Computed values

In experiments on BiB3O6 (C2), the band gap is 4.55 eV (single crystal). HSE gives bismuth triborate (BiB₃O₆) in C2, #5 a theoretical band gap of 5.19 eV.
When RbSn2Br5 (I4/mcm) is measured, the optical gap is 3.08 eV (powder, 295 K, diffuse reflectance). HSE gives RbSn₂Br₅ (rubidium tin bromide) in I4/mcm, #140 a theoretical band gap of 3.02 eV.
In the lab, V2O5 (Pmmn) shows a band gap of 2.3 eV. HSE gives β-vanadium pentoxide a theoretical band gap of 2.92 eV.
HSE gives Rb2AgTaS4 in Fddd a theoretical band gap of 3.04 eV.